DFT results

Within PBE+D3(BJ), ordered W0.5Mo0.5Se2 in Pmmn, No. 59 is found to have a theoretical band gap of 0.8 eV. Measurements on W0.5Mo0.5Se2 (monolayer, P63/mmc) find an optical gap of 1.63 eV (monolayer, 12 K, photoluminescence).

Within GW (G₀W₀@PBE), ordered Sc0.5Al0.5N in P4/mmm, No. 123 is found to have a theoretical band gap of 1.8 eV.

Within WC, TaW6Mo in P2/m, No. 10 (+2% biaxial strain in the (001) plane, other dimensions held) is found to have a theoretical band gap of 0.0 eV.

HfTiO4 in P21/m was studied in PW91, where its theoretical band gap equals 2.8 eV. When HfTiO4 (orthorhombic, Pbcn) is measured, the optical gap is 3.42 eV (film, as deposited, indirect allowed transition, XPS Hf:Ti 0.48:0.52, optical absorption).

In3Ga2AlP6 in C2, No. 5 was studied in r2SCAN+D3(BJ), where its theoretical band gap equals 1.7 eV.

Within GLLB-SC, Mg3Al2N4 in C2/c, No. 15 (+3% biaxial strain in the (100) plane) is found to have a theoretical band gap of 4.4 eV.

ordered Hf0.5Ti0.5I4 in P2, No. 3 was studied in GW (G₀W₀@PBE), where its theoretical band gap equals 2.5 eV.

Within DFT (LDA), ordered AlSe0.5S0.5 in P-6m2, No. 187 is found to have a theoretical band gap of 1.1 eV.

A sheet of MnBr2 (+0.5% biaxial strain in its plane) was studied in DFT-r2SCAN, where its theoretical band gap equals 2.7 eV.

ordered Ga0.625Al0.375Se in P3m1, No. 156 (+3% biaxial strain in the (0001) plane) was studied in HSE06@PBE, where its theoretical band gap equals 1.2 eV.

SnWO5 in Pm, No. 6 was studied in DFT-HSE06, where its theoretical band gap equals 1.8 eV.

Within GFN1-xTB (tight binding), ordered Ge0.1Si0.9 in Cm, No. 8 (at 1.5 GPa) is found to have a theoretical band gap of 0.5 eV.